DFT results

Task: estimate the r2SCAN+D3(BJ) result for ZnCd2S3 (Cmc21).
Answer: V/N 23 Å^3/atom

Q: What does GGA-PBEsol give for TaB3 (C2/m)?
A: The V/N is 10 Å^3/atom.

Task: estimate the LDA result for In4Te2SeS (R3m).
Answer: V/N 30 Å^3/atom

Q: What does HSE12+SOC give for eta-AuSn4 (Ccce) (-0.8% uniaxial strain along [001])?
A: The V/N is 25 Å^3/atom.
As measured, unstrained AuSn4 (Aea2) has a volume of 24.84 Å³/atom (diffraction).

Q: What does r2SCAN+SOC give for Ti5VAl2C4 (P3m1)?
A: The V/N is 12 Å^3/atom.

Q: What does rev-vdW-DF2 give for LaPtTe (P-6m2)?
A: The V/N is 26 Å^3/atom.

Q: What does PET-MAD-S 1.6 (machine-learned potential) give for Ta2Al (P63/mmc)?
A: The V/N is 17 Å^3/atom.

Task: estimate the PET-OMat-S+D3(BJ) (machine-learned potential) result for BaSr3SbBr5 (Imm2).
Answer: V/N 37 Å^3/atom